[HSE06 hybrid DFT] HgSO4 (space group Pmn21): volume = 13.2 Å³/atom [expt.: volume = 12.59 Å³/atom (diffraction)]
[r2SCAN meta-GGA] Pd₃Sb₈Zn (space group R3̄): volume = 23.6 Å³/atom
[HSE06 hybrid DFT] γ-lanthanum metaborate: volume = 8.9 Å³/atom [expt.: LaB3O6 (C2/c): volume = 10.60 Å³/atom (diffraction)]
[DFT (PBEsol)] AsTl₂ (space group P6̄2m): volume = 26.5 Å³/atom